[CHGNet 0.3.0 (machine-learned potential)] C40 VSi2 (P6222): volume per atom = 12.7 Å^3/atom [measured: volume = 12.82 Å³/atom (diffraction)]
[r2SCAN+D3(BJ)] C4H6N4O4 (R-3) (remark: doubtful: two programs disagree under rVV10): unit-cell parameter c = 6.316 Å [measured: a = 23.093, c = 6.603 Å (293 K, diffraction)]
[HSE06 hybrid DFT] TiCoCuNi (F-43m, no. 216): calculated bandgap energy = 0.00 eV
[r2SCAN meta-GGA] SrCd2YTe4 (Imma), Imma order with 46% unlike pairs: ΔEf = -1.07 eV/atom
[DFT (PBEsol)] GdAg2In (Fm-3m), +2.25% shear strain between [110] and [001]: net magnetic moment μ = 1.78 μ_B/atom
[HSE06 hybrid DFT] ScBiO4 (Cmmm, no. 65), at 2 GPa: average electron effective mass = 0.28 m₀
[BEEF-vdW] Sr4Zn (I4/mmm, no. 139), +2.4% biaxial strain in the (100) plane, other dimensions held: electronic DOS in a window of about ±0.2 eV centered on the Fermi energy = 1.124 states/eV per atom, ΔE vs. the undeformed cell = 5.799 meV/atom, average in-plane normal stress (+ tensile, − compressive) = 0.851 GPa
[optB88-vdW] MoPdTe4 (Cm, no. 8): calculated bandgap energy = 0.00 eV
[optPBE-vdW] TaMoAsP (Imm2, no. 44): calculated bandgap energy = 0.00 eV
[r2SCAN meta-GGA] CoNi5In2 (I4/mmm, no. 139): elastic stiffness constant C13 = 167.3 GPa, elastic stiffness constant C33 = 197.7 GPa, elastic stiffness constant C44 = 106.5 GPa, largest atomic spin magnetic moment = 1.863 Bohr magnetons, νH = 0.364, polycrystalline longitudinal elastic wave velocity vl = 4.741 km/s
[HSE06 hybrid DFT] CsKNaAs (P-3m1, no. 164), on the lattice of CsKNaP: calculated min. direct gap = 1.023 eV
[DFT (PBEsol)] SnGe4Te5 (Cm), -1% uniaxial strain along [100]: ΔE vs. the undeformed cell = 0.403 meV/atom, uniaxial normal stress (compression negative) = -0.449 GPa